Computed values

A neutral Ti-site vacancy in NbTaTiC3 (I4mm, no. 107) (relative to the pure elements, supercell of 30 atoms) was studied in PBE (remark: doubtful: it includes the strain energy of another functional's geometry), where its E_form equals 5.72 eV.

BiOBr (Pnma, no. 62) was studied in r2SCAN, where its a equals 7.400 angstrom, its lattice parameter b equals 3.913 angstrom, its c lattice constant equals 9.299 angstrom, its crystal density equals 7.521 g cm⁻³, its average distance from each atom to its closest neighbor equals 2.459 angstrom and its average distance d_avg from Br to the 3 nearest atoms equals 3.150 angstrom. When BiOBr (P4/nmm) is measured, the density is 8.08 g/cm³ (288 K).

A free-standing 2D crystal of Ga3Te2Se (Cm, no. 8) (2-layer) was studied in PBE0@PBE, where its calculated lowest direct bandgap equals 2.576 eV. Experiment gives Ga3Te2Se (alloy, C2/m) a band gap of 1.78 eV (nanostructure, room-temperature photoluminescence).

The (110) surface of Ba2S3 (I41md) (4.3 Å film) was studied in PBE+D3(BJ), where its electron affinity (EA) equals 2.54 eV.

A neutral Ni vacancy (next to 3 Ni and 3 Se) in CuNiSe2 (P3m1) (36-atom cell, from the pure elements) was studied in PET-OMat-S (machine-learned potential), where its E_form equals 0.44 eV.

Within HSE06@PBE, the corundum-type In2O3 (0001) surface (9.7 Å thin film) is found to have a calculated lowest direct bandgap of 2.810 eV. In the lab, bulk In2O3 (cubic bixbyite, Ia-3) shows a band gap of 2.9 eV.

Within r2SCAN, the β-Ge3N4 (0001) surface (4.7 Å thin film) is found to have a calculated lowest direct bandgap of 0.759 eV.

The (110) surface of zinc-blende GaAs (F-43m) (8.0 Å film) was studied in vdW-DF-C09, where its E_surf equals 0.80 J m-2. In the lab, it shows a surface energy of 0.73 J/m² (single crystal, (110) face, indentation bend fracture).

Within PBE, tetragonal InTe is found to have an E_form of -0.29 eV atom⁻¹. Measurements on InTe (I4/mcm) find a formation enthalpy of -17.2 kcal/mol (298 K).

A neutral Ti vacancy in half-Heusler TiCoSb (F-43m) (24-atom cell) was studied in PBE, where its net spin magnetisation per cell equals 2 μ_B and its highest spin moment of any atom equals 0.534 μ_B.

Within MACE-MPA-0 (machine-learned potential), an Ag dopant on a Zn site in Ga2ZnTi (P4/mmm, no. 123) (1 out of 8) is found to have a substitution energy of 0.45 eV.

MoTiSeTe3 (P3m1, no. 156) was studied in SCAN (remark: doubtful: it includes the strain energy of another functional's geometry), where its E_form equals -0.59 eV atom⁻¹.

B6O (R-3m) was studied in WC (remark: doubtful: it includes the strain energy of another functional's geometry), where its E_form equals -0.72 eV atom⁻¹.

6H-SiC (P63mc, no. 186) was studied in HSE06@PBE, where its calculated largest energy gap near the Fermi level equals 2.933 eV and its calculated occupied-unoccupied gap equals 2.933 eV. As measured, it has a band gap of 3.03 eV (6H).

the t-HfO2 (100) surface (5.3 Å thin film) was studied in r2SCAN, where its average distance from each atom to its closest neighbor equals 2.063 angstrom, its vertical distance between the film's topmost and bottommost nuclei equals 3.772 angstrom and its shortest interatomic distance equals 2.031 angstrom.

Within PBEsol, Ni2AsBi (P-6m2) is found to have a density of electronic states g(E) within roughly 0.2 eV on either side of the Fermi level of 0.606 states/eV per atom, an average electron speed at the Fermi level of 5.603 10⁵ m/s, a shear modulus (VRH average) of 34.70 GPa, a VRH Young's modulus of 95.30 GPa, a C11 of 171.1 GPa and a C12 of 100.6 GPa.

Within PET-MAD-S 1.6 (machine-learned potential), AlGaNP (R3m, no. 160) is found to have an incompressibility of 98 GPa.

NaCl-type MgSe was studied in LDA, where its calculated band gap equals 1.71 eV. In the lab, MgSe (zinc blende, F-43m) shows a band gap of 4.05 eV (300 K).

the Cr2Ti3N5 (100) surface (C2/m, no. 12) (4.3 Å thin film) was studied in PBEsol, where its E_surf equals 2.83 J m-2.

Within r2SCAN, K2LaScNb4O12 (I4/mmm) is found to have an E_form of -2.84 eV atom⁻¹.

Within SevenNet-l3i5 (machine-learned potential), a neutral Al-on-Nb antisite defect in Co6NbAl (P4/mmm, no. 123) (relative to the pure elements, supercell of 32 atoms) is found to have an E_form of 0.14 eV.

Within r2SCAN, ordered InP0.2Sb0.8 (R3m, no. 160) is found to have an a of 4.546 angstrom and a c lattice constant of 55.74 angstrom.

Within PBE+D3(BJ), a P dopant on an O site (site 3 of 5) in coesite (SiO2) (C2/c, no. 15) (1 out of 16) is found to have a net spin magnetisation per cell of 1 μ_B and a highest spin moment of any atom of 0.947 μ_B.

the AgW2 (001) surface (Fmmm, no. 69) (6.9 Å thin film) was studied in r2SCAN, where its density of electronic states g(E) within roughly 0.2 eV on either side of the Fermi level equals 0.924 states/eV per atom.

N substituting for O (site 1 of 5) in TaNbO5 (Pmc21) (10% N) was studied in HSE06@PBE, where its calculated occupied-unoccupied gap equals 1.457 eV, its net spin magnetisation per cell equals 1 μ_B and its highest spin moment of any atom equals 0.284 μ_B.

Within PET-OMat-S (machine-learned potential), Sn4Pd3NiZr4 (P-43m, no. 215) is found to have an incompressibility of 117 GPa.

Within AM05, a sheet of Sb2Te3 is found to have an E_vac − E_VBM of 4.91 eV.

Tl2Ga2Te3Se (Fmm2) was studied in PW91 (remark: doubtful: it includes the strain energy of another functional's geometry), where its alloy formation enthalpy from the I4/mcm parent compounds TlGaTe2 and TlGaSe2 equals 6.603 meV/atom.

WZrN2 (P-6, no. 174) was studied in PBEsol, where its density of electronic states g(E) within roughly 0.4 eV on either side of the Fermi level equals 0.145 states/eV per atom.

PdCo (Pmmn, no. 59) was studied in PBEsol, where its density of electronic states g(E) within roughly 0.2 eV on either side of the Fermi level equals 1.115 states/eV per atom, its average electron speed at the Fermi level equals 2.907 10⁵ m/s, its spin polarisation in the vicinity of the Fermi level equals -75.51 % and its highest spin moment of any atom equals 1.850 μ_B. When PdCo (alloy, Fm-3m) is measured, the ordered moment is 2 μB (for Co, neutron diffuse scattering).

Within PBEsol+D3, the rutile SnO2 (100) surface (P42/mnm, no. 136) (11.9 Å thin film) (remark: doubtful: it includes the strain energy of another functional's geometry) is found to have an E_surf of 1.58 J m-2.

Within PBEsol, a neutral Ti-site vacancy (site 2 of 4) in NbTi7N8 (C2/m, no. 12) (relative to the pure elements, supercell of 32 atoms) is found to have an E_form of 3.74 eV.